calcite-type NiCO$_3$, [11$\bar{2}$0] axis strained uniaxially by -1% / GGA-PBEsol / largest single-site spin moment (m$_{max}$) 1.506 μB / strain energy 0.703 meV atom⁻¹ / longitudinal stress in uniaxial tension (+) or compression (−) -2.384 GPa [measured: NiCO3 (R-3c): ordered moment 1.9 μB (for Ni, at 4.5 K, by neutron diffraction, on a powder)]
FeOF (Pmn2$_1$), (001) biaxial strain, ε$_∥$ = -3.6%, ε$_⊥$ = 0 / DFT-LDA / largest single-site spin moment (m$_{max}$) 3.676 μB [measured: unstrained FeOF (tetragonal, P42/mnm): ordered moment 4.8 μB (for Fe, neutron diffraction)]
CuCr$_2$O$_3$ (C2/m) / DFT-LDA / largest single-site spin moment (m$_{max}$) 2.857 μB
Ag$_4$FeSbO$_6$ (C2/c) / r²SCAN / largest single-site spin moment (m$_{max}$) 4.100 μB